When Ti2Pt2SiGe (P-4m2) (+0.8% biaxial strain in the (001) plane) is calculated with PET-OMat-S (machine-learned potential), the strain energy is 1.314 meV atom⁻¹ and the direction-averaged in-plane stress σip (positive for tension) is 1.507 GPa. We ran PET-OMat-S (machine-learned potential) on Ba2TiSnO6 (P4/mmm) (uniaxial [110] strain of +3%) and found that its average volume per atom is 14.2 Å³/atom. Measurements on BP (F-43m) find a smallest direct gap of 4.25 eV (film, photo- and electroreflectance). We ran HSE06@PBE on zinc-blende BP and found that its computed direct band gap is 4.333 eV. Experiment gives InP (P63mc) a band gap of 1.42 eV (nanostructure, 300 K, photoluminescence). When wurtzite InP (P63mc) is calculated with MS2, the computed energy gap is 1.07 eV. We ran LDA on Pt5ZnSi (P4/mmm) (remark: without LO-TO splitting) and found that its highest Γ-point phonon frequency is 393 cm^-1. When InAlO3 (I4/mcm) is calculated with LAK, the CBM effective mass is 0.26 m_0. We ran SevenNet-0 (machine-learned potential) on B2 CoAl (Pm-3m) (at 5 GPa) (remark: without LO-TO splitting) and found that its highest Γ-point phonon frequency is 271 cm^-1. When NaPt2S3 (R-3m) is calculated with PBEsol, the single-crystal elastic constant C13 is 20.73 GPa, the single-crystal elastic constant C33 is 39.94 GPa, the single-crystal elastic constant C44 is 7.33 GPa, the VRH Poisson's ratio is 0.313, the longitudinal wave speed cL in a polycrystal is 3.017 km s⁻¹ and the polycrystalline transverse sound velocity is 1.575 km s⁻¹. In the lab, unstrained VS2 (P-3m1) shows a highest zone-centre phonon of 390 cm⁻¹ (powder, 5 K, far-infrared absorption in a CsI pellet). We ran r2SCAN+rVV10 on 1T-VS2 (P-3m1) (on the lattice of TiS2) (remark: without LO-TO splitting) and found that its highest Γ-point phonon frequency is 342 cm^-1. We ran WC on InAlPSb (P-4m2) and found that its polycrystalline shear modulus in the Voigt-Reuss-Hill approximation is 29.33 GPa, its Young's modulus (Voigt–Reuss–Hill average) is 75.60 GPa, its single-crystal elastic constant C11 is 106.6 GPa, its single-crystal elastic constant C12 is 27.19 GPa and its single-crystal elastic constant C13 is 45.96 GPa. We ran PET-MAD-S 1.6 (machine-learned potential) on In5PS4Cl2 (Amm2) and found that its lowest ω_opt(Γ) (< 0 if imaginary) is -50.43 cm^-1. We ran PBEsol on GeSiO4 (P63) (under uniaxial strain of +3% in the [0001] direction, other dimensions fixed) and found that its CBM effective mass is 0.54 m_0. We ran r2SCAN on PbSi3C2Ge2 (Cmm2) (at 5 GPa) and found that its average volume per atom is 16.1 Å³/atom. When BaSrZrPbO6 (F-43m) is calculated with PBE, the average volume per atom is 15.6 Å³/atom. When TlInN2 (Cm) (+1.5% shear strain between [001] and [010]) is calculated with AM05, the strain energy is 0.524 meV atom⁻¹ and the stress in shear is 0.680 GPa. We ran PET-OMAD-S (machine-learned potential) on In2YAlN4 (Pm) and found that its B0 is 137 GPa.